First-principles data

Q: What does rev-vdW-DF2 give for Li (Im-3m) (ε_biax = -1.6% in the (001) plane)?
A: The product of resistivity and electron mean free path in the ab plane is 9.451 10⁻¹⁶ Ω m², the ρλ product along [001] is 9.509 10⁻¹⁶ Ω m², the elastic strain energy is -0.158 meV/atom and the mean in-plane stress (negative in compression) is -0.013 GPa.

Experiment gives Ca (Fm-3m) a volume of 43.34 Å³/atom (diffraction).
Task: estimate the DFT-LDA result for fcc Ca (Fm-3m).
Answer: atomic volume 38.0 Å3/atom

When CdTiO3 (R-3) is measured, the volume is 11.85 Å³/atom (diffraction).
Task: estimate the DFT (PBEsol) result for ilmenite CdTiO3.
Answer: atomic volume 11.8 Å3/atom

Q: What does HSE06@PBE give for CaAgTeF (P4/nmm)?
A: The calculated bandgap is 2.30 eV.

Task: estimate the DFT (PBEsol) result for TiTaCu2 (Pmmm).
Answer: VRH Poisson's ratio 0.353, longitudinal sound speed in the polycrystalline material 4.779 km/s, transverse sound velocity v_t of the polycrystalline aggregate 2.275 km/s and θ_D from the mean sound velocity 315.5 K

Q: What does PBE+D3 give for GaAl2P2As (I-4m2) (remark: without LO-TO splitting)?
A: The highest-frequency Γ mode without LO–TO splitting is 439 cm^-1.

Q: What does AM05 give for B2 YAu (Pm-3m)?
A: The near-Fermi-level density of states (DOS, window half-width ≈ 0.2 eV) is 0.599 states/eV per atom, the ⟨v_F⟩ is 6.165 10⁵ m/s, the isotropically averaged Drude plasma energy is 5.436 eV and the ρ_0λ averaged over transport directions is 11.67 10⁻¹⁶ Ω m².

Task: estimate the PBE+D3 result for PbFCl-type BaFCl.
Answer: m_h* (harmonic average over directions) 1.495 m0

As measured, PbF2 (Fm-3m) has a volume of 17.46 Å³/atom (diffraction).
Q: What does DFT (PBE) give for fluorite-type PbF2?
A: The atomic volume is 17.6 Å3/atom.

Measurements on HgTe (F-43m) at ambient pressure find a volume of 33.50 Å³/atom (diffraction).
Q: What does DFT (PBEsol) give for HgTe (F-43m) (at 4 GPa)?
A: The atomic volume is 32.2 Å3/atom.

Task: estimate the GW (G₀W₀@PBE) result for KLiTe (P4/nmm).
Answer: calculated lowest direct band-gap energy E_dir 3.925 eV

Task: estimate the PW91 result for D019 ZrNi3 (P63/mmc).
Answer: near-Fermi-level density of states (DOS, window half-width ≈ 0.2 eV) 0.293 states/eV per atom

Experiment gives AlSb (F-43m) a bulk modulus of 59.3 GPa (sphalerite, 300 K, from elastic constants, ultrasonic wave propagation).
Task: estimate the DFT-LDA result for AlSb (F-43m).
Answer: B_0 56 GPa

In experiments on unstrained Sn (Fd-3m), the band gap is 0 eV (at an unstated temperature).
Task: estimate the r2SCAN meta-GGA result for α-Sn (Fd-3m) (+2.25% biaxial strain in the (110) plane).
Answer: calculated bandgap 0.00 eV

Task: estimate the DFT (PBEsol) result for AlBN2 (P-4m2).
Answer: electron band mass 0.43 m0

Q: What does PET-OMAD-S (machine-learned potential) give for Li3In2 (R-3m)?
A: The Voigt–Reuss–Hill shear modulus is 21.41 GPa, the VRH Young's modulus is 52.76 GPa, the c11 is 77.71 GPa, the c12 is 18.49 GPa, the c13 is 5.98 GPa and the c33 is 79.39 GPa.

Task: estimate the r2SCAN meta-GGA result for NiCuAl2 (P-6m2).
Answer: calculated bandgap 0.00 eV

Q: What does PET-OMat-S (machine-learned potential) give for InGaBN3 (Imm2)?
A: The wavenumber of the lowest-lying optical phonon at the Brillouin zone centre (negative if imaginary) is 73.37 cm^-1.

In experiments on KNbO3 (Amm2), the bulk modulus is 142 GPa (high-pressure X-ray diffraction).
Q: What does PET-OMAD-S (machine-learned potential) give for rhombohedral KNbO3 (R3m)?
A: The B_0 is 123 GPa.

Task: estimate the DFT (PBEsol) result for GaAlAs2 (I-42d) (in the unit cell of GaAlP2) (remark: doubtful).
Answer: electron band mass 0.30 m0

Task: estimate the DFT-LDA result for Hf2Ir (I4/mcm).
Answer: ΔH_f -0.68 eV/atom

In experiments on unstrained HfZn2 (Fd-3m), the volume is 16.34 Å³/atom (diffraction).
Q: What does DFT (PBEsol) give for cubic Laves phase HfZn2 (ε_biax = +0.8% in the (001) plane)?
A: The atomic volume is 15.9 Å3/atom.

Experiment gives unstrained SiC (cubic, F-43m) a smallest direct gap of 6.0 eV (300 K).
Task: estimate the DFT (PBEsol) result for 2H-SiC (ε_biax = +1.6% in the (0001) plane).
Answer: calculated lowest direct band-gap energy E_dir 3.639 eV

Q: What does DFT (PBE) give for Y3TiN4 (Pm-3m)?
A: The θ_D from the mean sound velocity is 666.7 K.